According to PET-OMAD-S (machine-learned potential), cubic titanium trialuminide has a volume of 15.4 Å³/atom.
At the PET-OMAD-S (machine-learned potential) level, Heusler SnNi2Li shows a volume of 12.9 Å³/atom. In experiments on it, the volume is 13.25 Å³/atom (diffraction).